First-principles data

Compound; Space group; Case; Theory; Remark; Result; expt.
Ga2PBi; I-42d; (110) surface, 4.2 Å film; PBEsol; -; surface energy 0.46 J/m²; -
AuCu₅AgIn₂; #8; -; PET-OMat-S (machine-learned potential); -; energy of formation 0.01 eV per atom; -
W₂MoS₆; #8; free-standing 2D crystal, 2 layers; LDA; -; calculated smallest direct gap 1.199 eV; -
Co₃SiGe; #8; -; r2SCAN-L; -; density of states within about 0.4 eV of the Fermi level 0.510 states/eV per atom; -
Ti₂MoGe₆ (001); #21; 13.4 Å film; LDA; -; surface energy 1.86 J/m²; -
ScSb₃Se₄Te₂; #6; -; r2SCAN+D3(BJ)-ATM+SOC; -; hole mass (harmonic mean over directions) 0.220 m_e; -
ordered Ga₀.₆Al₀.₄As; #8; Zn substitutional on Ga (site 2 of 2), 1 in 9; PBEsol; -; "calculated widest gap near the Fermi level 0.893 eV; calculated gap between filled and empty levels 0.000 eV"; Ga0.6Al0.4As (alloy, F-43m): band gap = 1.92 eV (film, 296 K, band-edge photoluminescence peak energy, composition by AES)
BaMg₂AuSi (100); #107; 4.5 Å film; optB88-vdW; -; work function 2.82 eV; -
Pd₃In (0001); #194; 6.8 Å film; PBEsol+DMFT; -; "largest lasting moment of a d shell in the paramagnet 0.022 μB; largest instantaneous moment of a d shell 0.663 μB; mass enhancement of the quasiparticles 1.039"; -
TaW₂S₄Se₂; #8; free-standing 2D crystal, 1 layer; r2SCAN+D3(BJ); -; energy of formation -0.87 eV per atom; -
chromium thiophosphate (CrPS₄); #12; free-standing 2D crystal, 1 layer; HSE06; -; largest spin moment on one atom 2.846 μB; -
MnGaGe (001); #139; 5.7 Å film; PBEsol; -; "density of states within about 0.2 eV of the Fermi level 0.768 states/eV per atom; spin polarisation near the Fermi level -39.96 %; largest spin moment on one atom 2.172 μB"; -
Ga₅PAs₃Sb; #160; Te substitutional on As (site 1 of 3), 1 in 12; HSE06; -; "calculated widest gap near the Fermi level 0.464 eV; calculated gap between filled and empty levels 0.000 eV"; -
TiNbMnRu (110); #99; 15.0 Å film; HSE06; -; density of states within about 0.2 eV of the Fermi level 0.351 states/eV per atom; -
SbAsTe3; Pnma; sheet, 1 layer; r2SCAN+D3(BJ)-ATM; -; energy of formation 0.03 eV per atom; -
Hf3Cr2N5; I4/mmm; (001) surface, 10.9 Å film; PBEsol; -; work function 2.44 eV; -
Ta₂Nb₂MoP₅; #187; -; HISS; -; density of states within about 0.4 eV of the Fermi level 0.225 states/eV per atom; -
TaRh₂Ga; #123; -; PET-MAD-S 1.6 (machine-learned potential); without LO-TO splitting; top optical phonon 221 cm⁻¹; -
SrMgNiGa; #160; neutral antisite Ni on the Mg sublattice, 32-atom cell; r2SCAN; -; "mean outward shift of the defect site's first shell of neighbours -0.104 Å; largest shift of a host atom 0.189 Å"; -
Zn₂SnGeAs₄ (100); #82; 14.4 Å film; PBEsol; -; calculated band gap 0.44 eV; -
Sc₄Ni₆SiGe; #164; -; r2SCAN; -; "density of states within about 0.4 eV of the Fermi level 0.562 states/eV per atom; energy of mixing from Sc2Ni3Si and Sc2Ni3Ge in the P63/mmc structure -1.207 meV/atom"; -
AgTlS (010); #62; 8.7 Å film; MS0; -; electron affinity 3.62 eV; -
silver antimony telluride (AgSbTe₂); #164; neutral antisite Ag on the Sb sublattice (site 2 of 2), 36-atom cell, from the pure elements; r2SCAN; -; defect formation energy -0.67 eV; -
Zn8N4HF3; C222; -; MS1; -; energy of formation -0.43 eV per atom; -
GaAlAsSb; #156; neutral Al vacancy (next to 3 As and 1 Sb), 36-atom cell, from the pure elements; AM05; doubtful: it includes the strain energy of another functional's geometry; defect formation energy 2.85 eV; -
Cs₂TcF₆ (112̄0); #164; 12.4 Å film; HSE06; -; work function 4.53 eV; -
V₂MnCo₉; #123; Fe substitutional on Co (site 1 of 4), 11.1% Fe; LDA; -; density of states within about 0.4 eV of the Fermi level 1.245 states/eV per atom; -
Mo₂RuSe₄; #2; -; r2SCAN; -; "lattice constant a 6.706 Å; lattice constant b 6.711 Å; lattice constant c 6.815 Å"; -
CsOsNO₃ (010); #62; 10.9 Å film; r2SCAN+D3(BJ)-ATM; -; ionization potential 7.10 eV; -
platinum ditelluride (PtTe₂); #186; -; rVV10; -; calculated band gap 0.00 eV; PtTe2 (layered 1T, P-3m1): band gap = 0.5 eV (monolayer, scanning tunneling spectroscopy)
YSc₄N₅ (100); #87; 14.4 Å film; LDA; doubtful: it includes the strain energy of another functional's geometry; surface energy 1.87 J/m²; -
zircon-type lutetium orthovanadate; #141; Ir substitutional on vanadium, 1 in 6; PBEsol; -; "calculated widest gap near the Fermi level 1.525 eV; calculated gap between filled and empty levels 0.415 eV"; undoped LuVO4 (I41/amd): band gap = 3.8 eV (single crystal)